According to HISS+SOC, a (100)-oriented Li4CuNBr2 surface (Immm) (5.5 Å film) has an electron affinity (EA) of 3.2 eV.

At the revTPSS level, a sheet of CrAlSe3 (P21/m) (1 layer) (remark: doubtful: it includes the strain energy of another functional's geometry) shows a formation energy of -0.7 eV/atom.

At the LDA level, the (100) surface of Rb2NiCl5 (I4mm) (17.6 Å film) shows an electron affinity (EA) of 6.0 eV.

At the OFR2 level, TiW (Pmmn) shows a mean density of states in a window of roughly ±0.4 eV centred on E_F of 1.194 states/eV per atom.

According to HSE, the (101) surface of Mg2TiAu3 (P4/mmm) (12.0 Å film) has a computed electronic band gap of 0.0 eV.

According to PET-MAD-S 1.6 (machine-learned potential), a (11-20)-oriented Mg4PtSi2 surface (R-3m) (6.6 Å film) has a γ_surf of 1.0 J/m^2.

At the HSE level, SmRh2 (Fd-3m) shows a mean density of states in a window of roughly ±0.4 eV centred on E_F of 1.537 states/eV per atom, a DOS spin polarization near E_F of 75.45 % and a max. atomic spin moment m_s of 5.490 μB.

According to r²SCAN, a (11-20)-oriented RbSnInCl6 surface (P312) (10.6 Å film) has a computed minimum direct energy gap of 3.518 eV.

At the GGA-PBEsol level, a (101)-oriented V8Sn surface (I4/mmm) (11.5 Å film) shows a mean density of states in a window of roughly ±0.2 eV centred on E_F of 1.155 states/eV per atom.

At the r²SCAN level, L21 VNi2Ga shows a cell parameter a of 5.741 Å. As measured, VNi2Ga (Fm-3m) has a = 5.806 Å (diffraction).

According to OFR2, Sb substituting for Bi in Zr6Bi2As (P31m) (1 in 6) has a mean density of states in a window of roughly ±0.4 eV centred on E_F of 0.832 states/eV per atom.

At the GGA-PBEsol level, Hf substituting for Cu in Cu3Sn (P63/mmc) (1 in 18) (remark: doubtful) shows an energy of substitution of 0.3 eV.

According to SevenNet-0 (machine-learned potential), RbCoBiCl6 (P312) has an average volume per atom of 32 Å³/atom.

According to HSE, a neutral H interstitial in Y2RuNiGa4 (Amm2) (32-atom cell) has a mean density of states in a window of roughly ±0.4 eV centred on E_F of 0.448 states/eV per atom.

At the r2SCAN+D3(BJ) level, Ta substituting for Re in Nb2WReSe8 (Pmm2) (1 in 4) shows an energy of substitution of -3.4 eV.

At the MS0 level, a (110)-oriented HfFeIrGa surface (F-43m) (6.5 Å film) (remark: doubtful: it includes the strain energy of another functional's geometry) shows a γ_surf of 2.3 J/m^2.